Compound  Space group  measured  Functional  Remark  Result
CuGd₃GeS₇  P6₃  -  r2SCAN  -  net spin moment 0.6 Bohr magnetons per atom
MgBa₂AsP  Cmc2₁  -  r2SCAN+rVV10  -  C44 23.1 GPa; C55 31.1 GPa; C66 28.0 GPa
Mo₆YbS₈  R3̄  -  HSE06  -  theoretical bandgap energy 0.1 eV
Al₁₅Mg₂Ba₂  R3̄m  -  r2SCAN  -  plasma frequency 4.59 eV; vF,rms 6.27 ×10⁵ m/s; bulk resistivity × electron mean free path 16.1 ×10⁻¹⁶ Ω m²; minimum unscreened plasma frequency 4.33 eV; largest principal plasma frequency 5.06 eV; resistivity–mean free path product along the best axis 13.9 ×10⁻¹⁶ Ω m²
Ga₂CuPd₄Cr  P4/mmm  -  r2SCAN  -  E_form -0.5 eV/atom
wurtz-stannite CdAg₂SiS₄  -  band gap 2.56 eV (powder, diffuse reflectance)  HSE06  -  theoretical smallest direct band-gap energy Eg,dir 2.20 eV; bandgap calculated with spin–orbit coupling (SOC) 2.19 eV
CuRbSe₄  P2₁2₁2₁  -  r2SCAN+rVV10  -  convex hull distance ΔE_hull 0.0 meV/atom; E_coh per atom 3.12 eV/atom; volumetric mass density 4.85 g/cm³
Ba₂VB₂O₆  C2/m  -  r2SCAN+U  -  bulk modulus B0 95 GPa
Tc2O7  Pbca  -  r2SCAN+rVV10  -  effective hole mass parallel to a 1.6 mₑ; hole eff. mass (c direction) 2.5 mₑ; mh* along b 38 mₑ
Zn₄CuPt₃  I4/mmm  -  r2SCAN  -  electron occupation of the 5d subshell per platinum atom 9.3; centre of gravity of the occupied Pt 5d states with respect to the Fermi energy -3.59 eV; electron occupation of the 3d subshell per copper atom 9.8; centre of gravity of the occupied Cu 3d states with respect to the Fermi energy -3.19 eV; electron occupation of the 3d subshell per zinc atom 10; centre of gravity of the occupied Zn 3d states with respect to the Fermi energy -7.59 eV
HfAgKCl₆  P3̄1c  -  r2SCAN+rVV10 shifted to the HSE06 gap  -  long-wavelength refractive index 1.75; high-frequency dielectric constant 3.06; refractive index at 589 nm 1.78; double refraction at long wavelengths 0.031; Δn at 589 nm 0.036; Abbe number 32
La₄O₄Se₃  Amm2  density 6.19 g/cm³ (single crystal, directly measured density)  r2SCAN  -  convex hull distance ΔE_hull 0.0 meV/atom; E_coh per atom 6.28 eV/atom; volumetric mass density 6.10 g/cm³
MnZn₂Tl₃F₉  P3̄m1  -  r2SCAN+U  -  net spin moment 0.0 Bohr magnetons per atom
PmAgNa₂Br₆  R3  -  r2SCAN+rVV10  4f levels left out  convex hull distance ΔE_hull 41 meV/atom; volumetric mass density 4.32 g/cm³
YSc2Pt  Cmcm  -  r2SCAN  -  L* (CIELAB colour) 74; CIE 1976 a* coordinate 2; color parameter b* 4; CIE 1976 a,b chroma 5
RuAgK₂Br₆  R3̄m  -  r2SCAN+rVV10  -  convex hull distance ΔE_hull 46 meV/atom; E_coh per atom 3.06 eV/atom; volumetric mass density 4.33 g/cm³
NpTl₉Te₆  I4/m  -  r2SCAN+rVV10  -  net spin moment 0.2 Bohr magnetons per atom
ScRuRhGa  Pmmm  -  r2SCAN  -  unscreened Drude plasma frequency ħω_p 5.03 eV; smallest principal Drude plasma energy ħω_p 4.94 eV; first (lowest) plasmon energy 15.11 eV; opaque-surface solar absorptance α_sol 48 %; visible light transmission (VLT) through a 10 nm film 26 %; hyperbolic window width 0.00 eV
OsPrH₅  Cmcm  -  HSE06  4f levels left out  theoretical smallest direct band-gap energy Eg,dir 2.54 eV; bandgap calculated with spin–orbit coupling (SOC) 2.39 eV; theoretical lowest direct bandgap including spin-orbit interaction 2.46 eV
MgSc₃C  Pmmm  -  r2SCAN  -  maximum spin moment within an atomic sphere 0.27 Bohr magnetons
Fe₂TlKCl₈  C2/m  -  HSE06  -  highest Fe on-site moment magnitude within atom-centered spheres 3.94 Bohr magnetons; highest Cl on-site moment magnitude within atom-centered spheres 0.14 Bohr magnetons
Ga2TeSeS  Cc  -  r2SCAN+rVV10  -  electron occupation of the 4s subshell per gallium atom 1.1; DOS-weighted average of E − E_VBM over occupied Ga 4s states -7.91 eV; electron occupation of the 4p subshell per gallium atom 1.7; electron occupation of the 5s subshell per tellurium atom 1.7; DOS-weighted average of E − E_VBM over occupied Te 5s states -10.79 eV; electron occupation of the 5p subshell per tellurium atom 4.3
Sc4SbTeSe2  P2/m  -  r2SCAN  -  400–700 nm absorption cross section per volume of a sphere in water in the small-particle limit 18 μm²/μm³; 700–1350 nm absorption cross section per volume of a sphere in water in the small-particle limit 13 μm²/μm³
Rb2LiNpCl6  Fm-3m  -  r2SCAN+rVV10  -  size of the spin moment per neptunium atom with spin-orbit interaction included 3.52 Bohr magnetons; spin contribution to the total magnetic moment with SOC 3.88 μB per formula unit